| Compound | Space group | System | Functional | Remark | Result | experiment |
|---|---|---|---|---|---|---|
| Ga4N2AsSb | Pmm2 | - | PBEsol | - | volume 17.9 Å³ per atom | - |
| AlB2-type WB2 | P6/mmm | - | WC | - | volume 8.7 Å³ per atom | volume = 8.03 Å³/atom (diffraction) |
| SnGeAs2 | Cm | - | r2SCAN+D3(BJ) | - | formation energy -0.05 eV per atom | - |
| CsAlF4 | P4/mmm | - | HSE06 | - | volume 15.3 Å³ per atom | CsAlF4 (P-62m): volume = 16.12 Å³/atom (diffraction) |
| GeS2 | Fdd2 | +4.5% shear strain between [001] and [010] | HSE06 | - | computed smallest direct gap 3.706 eV | - |
| Ba3PtO4 | I4/mmm | - | MACE-MPA-0 (machine-learned potential) | without LO-TO splitting | highest zone-center phonon 520 cm⁻¹ | - |
| Li2SnSTe2 | P3m1 | - | LDA | - | volume 22.1 Å³ per atom | - |
| HfMoSn2S8 | C2/m | at 1 GPa | r2SCAN+SOC | - | volume 22.6 Å³ per atom | - |
| AuCu3Zn4 | P4/mmm | - | r2SCAN | - | lattice constant a 3.873 Å; lattice constant c 7.089 Å; density 10.14 g/cm³; mean distance to the nearest neighbour 2.592 Å; shortest distance from Zn to its first shell of neighbours 2.558 Å; longest distance from Zn to its first shell of neighbours 3.344 Å | - |
| Ti3Pt4 | I4/mmm | +1.6% uniaxial strain along [100] | MEAM (force field) | - | lowest optical phonon at the zone centre (negative if imaginary) 82.81 cm⁻¹ | - |
| ScAlN2 | P2/m | - | r2SCAN | - | shear modulus (Hill average) 168.1 GPa; Young's modulus (Hill average) 405.9 GPa; Poisson's ratio (Hill average) 0.207; longitudinal speed of sound in a polycrystal 10.43 km/s; transverse speed of sound in a polycrystal 6.340 km/s | - |
| KAuC2 | P42/mmc | - | optB88-vdW | - | formation energy 0.11 eV per atom | - |
| InBNP | R3m | at 5 GPa | HSE06 | - | volume 13.3 Å³ per atom | - |
| LaIrPt | Imma | - | PBEsol | without LO-TO splitting | highest zone-center phonon 209 cm⁻¹ | - |
| SrGe2BrCl5 | Cm | - | r2SCAN+rVV10 | - | volume 27.4 Å³ per atom | - |
| Cu3Ni | R-3m | - | vdW-DF-C09 | - | density of states within about 0.2 eV of the Fermi level 0.511 states/eV per atom; mean Fermi velocity 5.446 10⁵ m/s | - |
| CoGe2 | Pnnm | - | HSE12s | - | volume 14.7 Å³ per atom | - |
| WMo2 | Cmme | on the lattice of NbMo2 | r2SCAN | - | mean distance to the nearest neighbour 2.764 Å; mean distance from the W site to its 14 nearest neighbours 2.955 Å | - |
| Ti3ReAu2 | P4/mmm | - | HSE06 | - | elastic constant C13 104.8 GPa; elastic constant C33 195.7 GPa; elastic constant C44 83.02 GPa; largest spin moment on one atom 0.880 μB; Poisson's ratio (Hill average) 0.301; longitudinal speed of sound in a polycrystal 4.519 km/s | - |
| CaAgSb | P63mc | - | mBEEF | - | volume 25.4 Å³ per atom | CaAgSb (Pnma): volume = 24.75 Å³/atom (diffraction) |
| HfNbAsP | P63mc | - | PET-OMat-S (machine-learned potential) | without LO-TO splitting | highest zone-center phonon 393 cm⁻¹ | - |
| CaB2HfO6 | R-3c | -1.2% biaxial strain in the (0001) plane | r2SCAN+SOC | - | energy relative to the unstrained cell 2.691 meV/atom; mean in-plane stress, positive in tension -3.189 GPa | - |
| MnBeZn2O4 | I-42m | on the lattice of MgBeZn2O4 | HSE06 | without LO-TO splitting | highest zone-center phonon 689 cm⁻¹ | - |
| Cd5S2Se2Te | Imm2 | - | PBEsol | - | formation energy -0.54 eV per atom | - |
| NiC2N2Se2 | C2/m | - | rVV10 | - | formation energy 0.25 eV per atom | - |
| HfZr2 | P6/mmm | - | HISS | - | density of states within about 0.2 eV of the Fermi level 0.506 states/eV per atom; mean Fermi velocity 3.503 10⁵ m/s | - |
| Ge3In2S6 | R3m | on the lattice of Ge3Bi2S6 | rVV10 | without LO-TO splitting | highest zone-center phonon 283 cm⁻¹ | - |
| In6P3SbAs2 | Cm | - | MACE-MPA-0 (machine-learned potential) | - | lowest optical phonon at the zone centre (negative if imaginary) 42.16 cm⁻¹ | - |
| Au2Al2SeS3 | C2 | - | MACE-MPA-0 (machine-learned potential) | without LO-TO splitting | highest zone-center phonon 389 cm⁻¹ | - |
| PtAgCuAl | P42/mmc | - | HSE06 | without LO-TO splitting | highest zone-center phonon 299 cm⁻¹ | - |
| CdBiO2I | I4mm | - | SOGGA11 | - | formation energy -0.63 eV per atom | - |
| Ba4PbO5 | I4 | - | r2SCAN | - | volume 20.6 Å³ per atom | - |